Calculated properties

crystal  symmetry  case  functional  remark  result  experimental value
RbCoGaF6  P312  -  DFT-r2SCAN  -  largest spin moment on one atom 2.692 μB  -
tetrafluorobenzene  P2₁/c  -  PET-MAD-S 1.6+D3(BJ) (machine-learned potential)  -  volume 11.0 Å³ per atom  volume 11.81 Å³/atom (173 K, diffraction)
Pb3GeO  Pm-3m  -  DFT (LDA)  doubtful: it includes the strain energy of another functional's geometry  energy of formation -0.25 eV per atom  -
SiS2  P6322  -  rVV10  -  computed smallest direct gap 1.520 eV  -
Ir1 Mg1 Sn2  Cmcm  -  SCAN  doubtful: it includes the strain energy of another functional's geometry  energy of formation -0.40 eV per atom  -
Fe1 Ni2  P-3m1  -  PBEsol+DMFT  -  largest lasting moment of a d shell in the paramagnet 1.893 μB; largest instantaneous moment of a d shell 2.413 μB  -
Hf1 N2 W1  P-6  -1.6% biaxial strain parallel to (10-10)  sX-LDA  -  density of states within about 0.4 eV of the Fermi level 0.123 states/eV per atom  -
C8 Hf1 Mo2 Ta1 Zr4  C2/m  -2% biaxial strain parallel to (001)  DFT-r2SCAN  -  longest distance from Zr to its first shell of neighbours 2.317 Å; strain normal to the (001) plane 1.236 %  -